r²SCAN predicts that FeOF [#31] has a total magnetic moment per atom of 0.00 μ_B/atom.

r²SCAN gives RbWO3 [Pm-3m] a compression modulus of 220 GPa.

r2SCAN+rVV10 gives K2NiC2 [#164] an atomic volume of 21.8 Å3/atom.

r2SCAN+U+rVV10 predicts that K2Mn3Br2Cl6 [#166] has a ρ of 2.88 g/cm^3 and an energy above the lowest-energy combination of other phases of 22 meV atom⁻¹.

GGA-PBE gives Na3(SO4)Br [R3m] a calculated minimum vertical gap between the valence and conduction bands of 4.64 eV.

In the lab, TlBe2F5 (P2/c) shows a volume of 14.79 Å³/atom (diffraction). r2SCAN+rVV10 gives TlBe2F5 [P321] an atomic volume of 13.7 Å3/atom.

r2SCAN+U predicts that Ag3Fe2O5 [#2] has a calculated band-gap energy of 0.39 eV.

r2SCAN+D4 gives PH3S [P-1] an atomic volume of 14.8 Å3/atom.